Simulation summary

chalcopyrite ZnGeP2, +0.5% biaxial strain in the (110) plane by r2SCAN meta-GGA -> strain energy per atom 0.583 meV atom⁻¹, average in-plane normal stress (+ tensile, − compressive) 0.931 GPa
CdPt2Si2 (C2/m) by r2SCAN meta-GGA -> lowest zone-center optical phonon frequency (negative if imaginary) 60.25 1/cm
zinc-blende GaN (F-43m), +2.4% biaxial strain in the (110) plane by Stillinger-Weber (force field) -> V/N 12 Å^3/atom [experiment: unstrained GaN (P63mc): volume = 11.52 Å³/atom (diffraction)]
SrO (P6_3/mmc) by PET-OMAD-S (machine-learned potential) -> V/N 20 Å^3/atom [experiment: SrO (Fm-3m): volume = 17.18 Å³/atom (diffraction)]
Cu2InAlS4 (I-42m) by evGW@r2SCAN -> computed electronic band gap 1.6 eV
LuZrGe (P4/nmm) by r2SCAN meta-GGA -> (ρλ)_c 47.34 10⁻¹⁶ Ω m²
ZrVGa (P4/nmm), on the lattice of ZrVSi by r2SCAN meta-GGA -> lowest zone-center optical phonon frequency (negative if imaginary) 119.4 1/cm
Mg2AuSn (P4/mmm) by r2SCAN meta-GGA -> length of lattice vector a 3.296 Å, unit-cell parameter c 7.554 Å, ρ_calc 7.371 g/cm3, ⟨dNN⟩ 2.914 Å
PdCu6Zn (P4/mmm) by r2SCAN meta-GGA -> ΔHf -0.1 eV atom⁻¹
ZrTiSi2O8 (I-4m2) by WC -> V/N 10 Å^3/atom
Mg3SSe2 (P3m1) by r2SCAN-L -> ΔHf -1.5 eV atom⁻¹
rhombohedral BiAlO3 (R3c), +2.4% biaxial strain in the (11-20) plane by optB88-vdW -> strain energy per atom 10.17 meV atom⁻¹, average in-plane normal stress (+ tensile, − compressive) 5.603 GPa
HfTaS3Se (P3m1) by r2SCAN+rVV10 -> N(E) within ~0.2 eV of EF 0.361 states/eV per atom
RbKPdBr4 (Pmmm), +1.12% shear strain between [001] and [100] by DFT (PBEsol) (remark: doubtful) -> static dielectric constant κ 6
Mg2TaN3 (C2/m) by AM05 -> average ε∞ 8.251, directionally averaged long-wavelength refractive index 2.873
C15 TiCr2, -0.5% uniaxial strain along [111] by DFT-LDA -> V/N 13 Å^3/atom [experiment: unstrained TiCr2 (P63/mmc): volume = 14.05 Å³/atom (diffraction)]
TiIr3 (P6_3/mmc) by HSE06 hybrid DFT (remark: doubtful: it includes the strain energy of another functional's geometry) -> ΔHf -0.8 eV atom⁻¹
Al2CO (I-42d), +1% uniaxial strain along [100] by DFT (PBEsol) -> lowest zone-center optical phonon frequency (negative if imaginary) 263.6 1/cm, isotropic average of the lattice thermal conductivity tensor at 300 K 42.01 W m-1 K-1, basal-plane (⊥ c) lattice thermal conductivity at T = 300 K 39.94 W m-1 K-1, lattice thermal conductivity in the c direction at 300 K 46.15 W m-1 K-1, mean κ_lat of the monoisotopic crystal at T = 300 K 42.07 W m-1 K-1
ordered Hf0.25Zr0.75F2 (R3m) by r2SCAN+D3(BJ) -> V/N 14 Å^3/atom
YAu3P (I4mm) by DFT (PBEsol) -> lowest zone-center optical phonon frequency (negative if imaginary) 52.65 1/cm
LaAgO3 (Ama2) by HSE06 hybrid DFT -> computed electronic band gap 2.8 eV
SnP (I4mm) by DFT (PBEsol) -> bulk modulus 68 GPa
CaLaTi4Ir6 (I4/mmm) by DFT (PBEsol) -> N(E) within ~0.4 eV of EF 0.591 states/eV per atom, GH 73.45 GPa, E_Hill 193.1 GPa, maximum zone-centre phonon frequency ω_max of the modelled cell 328.3 1/cm, ΔH_mix relative to CaTi2Ir3 (P4/mmm) and LaTi2Ir3 (P4/mmm) 8.532 meV atom⁻¹, VRH Poisson's ratio 0.315
Zn2InN (R-3m) by DFT (PBEsol) -> ab-plane ρ × λ 14.85 10⁻¹⁶ Ω m², VRH Poisson's ratio 0.302, longitudinal sound velocity vl (polycrystalline) 4.302 km/s, transverse wave speed cT in a polycrystalline solid 2.291 km/s, Debye temperature ΘD from the average sound velocity 310.9 K